Simulation summary

crystal & space group & method & V/N [A^3/atom] & experiment \\
\hline
ErMg2 & I4/mmm & DFT-PBE & 25.6 & ErMg2 (P63/mmc): volume 25.20 Å³/atom (diffraction) \\
TaS4I & P2/m & r2SCAN+rVV10 & 27.2 & - \\
Cs2HgS4Sn & I-42m & r2SCAN+rVV10 & 29.9 & - \\
C8K6Mg5O24 & R-3 & r2SCAN+rVV10 & 11.2 & - \\
Br6GeRb2 & P6_3mc & r2SCAN+rVV10 & 31.2 & - \\
GdIr4B & P6/mmm & DFT-r2SCAN & 15.5 & - \\
BeCl3Cs & P3_1 & r2SCAN+rVV10 & 26.7 & - \\
Al4Co5Mg & C2/m & DFT-r2SCAN & 11.6 & - \\